Computed values

According to HSE06+D3(BJ), monoclinic BiS₂ in C2/m has a calculated band gap of 1.63 eV. In the lab, it shows a band gap of 1.1 eV (monoclinic high-pressure phase, powder, UV-Vis-NIR spectroscopy).